NiAs-type PtSn (P63/mmc), Mn substituting for Pt, 12.5% Mn | PBEsol+DMFT | maximum dynamically screened moment of a d shell in the paramagnetic state: 3.343 Bohr magnetons | max. instantaneous d moment: 3.523 Bohr magnetons
SrTl3(111) (Pm-3m, cubic), d_slab = 11.3 Å | DFT-HSE06 (remark: doubtful: it includes the strain energy of another functional's geometry) | surface energy: 0.4 J/m²
MgTiAuAg (F-43m, cubic) | EAM (force field) | modulus of rigidity (Hill average): 22.46 GPa | aggregate Young's modulus Y (VRH): 63.22 GPa | elastic modulus C11: 119.2 GPa | elastic modulus C12: 110.5 GPa | elastic modulus C44: 55.91 GPa | Hill-averaged Poisson ratio: 0.407
PtPd12Sn3 (P4/mmm, tetragonal), neutral Pd monovacancy (site 1 of 5), 32 atoms/cell | DFT-r2SCAN | mean outward NN displacement Δr around the defect: -0.049 Å | largest displacement magnitude among host-lattice atoms: 0.079 Å
B3As2Sb (I-4m2), P substituting for As, 1 in 10 | DFT-HSE06 | computed maximum gap around the Fermi energy: 1.430 eV | computed energy gap between occupied and unoccupied states: 1.430 eV
Hf3Te2 (I4/mmm) | rVV10 | unit-cell edge length a: 3.724 Å | cell parameter along the c axis: 18.48 Å; vs experiment: a = 3.684, c = 17.901 Å (cell quoted from ICSD entry 75936)
TiV2SnO (Cmcm, orthorhombic) | DFT-PBEsol | DOS within ~0.4 eV of EF: 0.747 states/eV per atom
AuGaSe2 (Pna21), (010) surface, 12.8 Å film | DFT-r2SCAN | IP: 5.9 eV
GaAl2Te3 (C2/m, monoclinic), two-dimensional crystal, 1-layer | r²SCAN+D3(BJ) | average distance from each atom to its closest neighbor: 2.574 Å | thickness between the outermost atoms: 5.479 Å | unit-cell edge length a: 4.088 Å | cell length b: 23.75 Å
TaNi4Cu (F-43m, cubic), neutral C interstitial, 24 atoms/cell | r²SCAN+SOC | DOS within ~0.4 eV of EF: 0.657 states/eV per atom
TiVC2(11-20) (P63/mmc, hexagonal), d_slab = 7.4 Å | DFT-HSE06 (remark: doubtful: the cells may be in different spin or electronic states, so their differences needn't come from the stated change) | DOS within ~0.2 eV of EF: 0.206 states/eV per atom
MgAl2O4 (Cmcm, orthorhombic), Ti on the Al site, substitution level 1/12 | DFT (LDA) | total spin moment per cell: 1 Bohr magnetons | highest spin moment of any atom: 0.966 Bohr magnetons
Co2ZnGe (P4/mmm), (110) surface, 8.0 Å film | DFT-r2SCAN | DOS within ~0.2 eV of EF: 0.761 states/eV per atom
GaAl5As6 (P-4m2, tetragonal), neutral As antisite on the Al site (site 1 of 3), 48 atoms/cell | DSH | computed maximum gap around the Fermi energy: 0.418 eV | computed energy gap between occupied and unoccupied states: 0.323 eV
BaSrCaFeO6 (F-43m, cubic), Mg on the Ca site, substitution level 1/4 | DFT-r2SCAN | substitution energy: 0.8 eV
Fe2Ni5 (C2/c, monoclinic) | MACE-MPA-0 (machine-learned potential) | E_form: 0.0 eV per atom